Computed values

## AuGaTe2 (I-42d)
DFT (LDA) results
volume: 29.5 Å³/atom

## TaNbIrAl3 (P63mc)
DFT-PBEsol results
volume: 15.2 Å³/atom

## SnWS4 (P1)
rVV10 results
volume: 21.8 Å³/atom

## Al2Ga8N4As5P (Pm)
SevenNet-l3i5 (machine-learned potential) results
volume: 18.2 Å³/atom

## Ca2RbCsH6 (Fm-3m)
PET-OMat-S+D3(BJ) (machine-learned potential) results
volume: 18.5 Å³/atom

## AuRu2Sc3 (P4/mmm)
DFT-PBEsol results
volume: 16.8 Å³/atom

## Bi3La4Mg4SbO2 (Amm2)
DFT-HSE06 results
volume: 24.0 Å³/atom

## MgCaC3 (Pmn21)
DFT-r2SCAN results
volume: 14.6 Å³/atom

## InAlO3 (C2/m)
DFT-r2SCAN results
volume: 11.8 Å³/atom

## Ga2Te5 (digallium pentatelluride) (C2/m)
HSE06+D3(BJ) results
volume: 29.4 Å³/atom

## hcp barium
DFT-r2SCAN results
volume: 66.1 Å³/atom
measured: Ba (Im-3m): volume = 63.44 Å³/atom (300 K, diffraction)

## Ba4NaAgLi2Te4F4 (I-42m)
PET-MAD-S 1.6 (machine-learned potential) results
volume: 25.6 Å³/atom

## BiTi2Sb (P21)
DFT-PBEsol results
volume: 20.0 Å³/atom

## Zn2Cd2MgSe5 (R3m)
DFT-PBEsol results
volume: 25.3 Å³/atom

## GaIn3AsPSb2 (Amm2)
DFT-PBEsol results
volume: 29.1 Å³/atom

## PdPtNi2Sn4 (P4mm)
PET-OMat-S (machine-learned potential) results
volume: 18.4 Å³/atom

## Pd2Te3 (P-3m1)
MACE-MPA-0 (machine-learned potential) results
volume: 24.2 Å³/atom

## GaZn2Sc3 (P4/mmm)
SevenNet-l3i5 (machine-learned potential) results
volume: 18.8 Å³/atom

## WMoSr2O6 (C2/m)
MS1 results
remark: doubtful
volume: 12.8 Å³/atom

## Ga2IrZr (Cmcm)
PET-OMAD-S (machine-learned potential) results
volume: 16.3 Å³/atom

## Y4Ba2Se5S (C2/m)
DFT-r2SCAN results
volume: 26.7 Å³/atom

## MgBeHg4S6 (Cm)
DFT (LDA) results
volume: 21.9 Å³/atom

## InCu2Lu2 (P4/mbm)
MACE-MPA-0 (machine-learned potential) results
volume: 20.3 Å³/atom

## ZrHfSSe3 (Cm)
rev-vdW-DF2 results
volume: 24.6 Å³/atom